Simulation summary

* CaGeO₃ (space group R-3c): r²SCAN volume 10.4 Å³ per atom [measured: CaGeO3 (Pnma): volume 10.32 Å³/atom (diffraction)]
* MgAu2Ga2Sn (space group P42/nnm): r²SCAN volume 20.7 Å³ per atom
* Hf₂Si₂AsSe (space group P4/nmm), spin-unpolarized: r²SCAN volume 17.9 Å³ per atom
* half-Heusler LiCaAs (space group F-43m): HSE06 volume 24.5 Å³ per atom
* MoBr₂Cl (space group Fddd): r²SCAN+U+rVV10 volume 27.8 Å³ per atom
* Hf₃As₂Te₂ (space group R-3m): r²SCAN+rVV10 volume 24.7 Å³ per atom
* SnMnF₆ (space group Fm-3m): r²SCAN volume 16.7 Å³ per atom [measured: SnMnF6 (R-3): volume 14.93 Å³/atom (diffraction)]
* BeLiRbF₄ (space group P6₃): r²SCAN volume 14.3 Å³ per atom
* In₄Ce (space group Imma): PBE volume 26.4 Å³ per atom
* HgCuSCl (space group Pbam): r²SCAN+rVV10 volume 21.5 Å³ per atom
* HgNaCl₃ (space group Pnma): r²SCAN+rVV10 volume 25.2 Å³ per atom
* RuYB₂ (space group Pnma): r²SCAN volume 12.4 Å³ per atom
* AlCoSi (space group I4/mmm): r²SCAN volume 13.5 Å³ per atom
* P₂NBr₇ (space group C2): r²SCAN+D4 volume 32.1 Å³ per atom
* TiTc2O6 (space group P21/c): r²SCAN volume 10.8 Å³ per atom
* HfSc₂CdO₆ (space group R3): r²SCAN volume 12.3 Å³ per atom
* MnLi₄O₃ (space group Imm2): r²SCAN volume 10.0 Å³ per atom
* CaCoF6 (space group R-3): r²SCAN+U volume 13.1 Å³ per atom
* GaKO₂ (space group P4₁2₁2): r²SCAN volume 15.4 Å³ per atom [measured: GaKO2 (Pbca): volume 15.07 Å³/atom (diffraction)]
* Ta₂CCl₂ (space group R-3m): r²SCAN+rVV10 volume 15.6 Å³ per atom
* Al₂Ni₂Er₃Si₂ (space group Pm): r²SCAN volume 17.7 Å³ per atom
* RbLi2AsS4 (space group I-42m): r²SCAN volume 23.6 Å³ per atom
* full-Heusler AlNbFe₂ (space group Fm-3m): PBE volume 12.9 Å³ per atom
* Hg₂OF₂ (space group C2/m): r²SCAN volume 15.9 Å³ per atom